ordered Sn0.25Ge0.75 (No. 115), biaxial ε∥ = +1%, (110) plane by PBE -> density of states within about 0.2 eV of the Fermi level 0.068 states/eV per atom, energy relative to the unstrained cell 1.701 meV/atom, mean in-plane stress, positive in tension 0.863 GPa
β-gallium monoselenide (No. 194) by r²SCAN+D4 -> calculated band gap 1.30 eV [measured: band gap 2.0 eV]